| Compound | Symmetry | System | Method | Result | experimental value |
|---|---|---|---|---|---|
| Pt3Cd | Pm-3m | - | r²SCAN | density 18.05 g/cm³; energy above competing phases -8 meV/atom; cohesive energy 4.77 eV/atom; states at Fermi level 0.99 per eV per atom | - |
| Y$_2$SeS$_2$ | Immm | (011)-oriented surface | r2SCAN+rVV10 | surface energy 0.55 J/m2 | - |
| Ca4Ni3O10 | P21/c | - | HSE06 | calculated band gap 2.30 eV | - |
| VCrO$_3$ | Ibca | - | r2SCAN+U | density 4.91 g/cm³; energy above competing phases 24 meV/atom | - |
| YNa$_3$I$_2$Br$_4$ | P2$_1$/c | (101)-oriented surface | r²SCAN | surface energy 0.16 J/m2 | - |
| Al$_4$CuTi$_5$ | P4/m | - | r²SCAN | bulk modulus 118 GPa | - |
| ZnPtCs$_2$ | P-3m1 | (10-10)-oriented surface | r2SCAN+rVV10 | work function 1.78 eV | - |
| CoCu$_2$Sr$_2$O$_2$S$_2$ | I4/mmm | - | r²SCAN | volume 15.7 Å³/atom | volume 15.68 Å³/atom (diffraction) |
| Ni$_{20}$CsN$_4$ | Cmmm | - | r²SCAN | density 7.82 g/cm³; energy above competing phases 100 meV/atom; cohesive energy 4.45 eV/atom; states at Fermi level 0.94 per eV per atom | - |
| ZnBeTe2 | I-42d | (102) surface, slab: large | the study of adsorption in HSE06+D4 (starting from r2SCAN+rVV10's structures) | adsorption energy of CO by HSE06+D4 -0.88 eV | - |
| PbMg2O4 | P4122 | - | r²SCAN | shear modulus 63 GPa; Young's modulus 163 GPa | - |
| Al$_6$Mg$_4$O$_{12}$Se | I-43m | - | HSE06 | calculated least direct gap 5.05 eV | - |